First-principles data

crystal; space group; system; theory; Co spin moment [Bohr magnetons]; observed
CoTiO3; No. 148; geometry optimized at the r²SCAN+U level; r2SCAN with its own U and V; 2.65; ordered moment 3.08 μB (ilmenite, for Co, 1.5 K, neutron powder diffraction)
orthorhombic CoP; -; -; RPBE; 0.00; -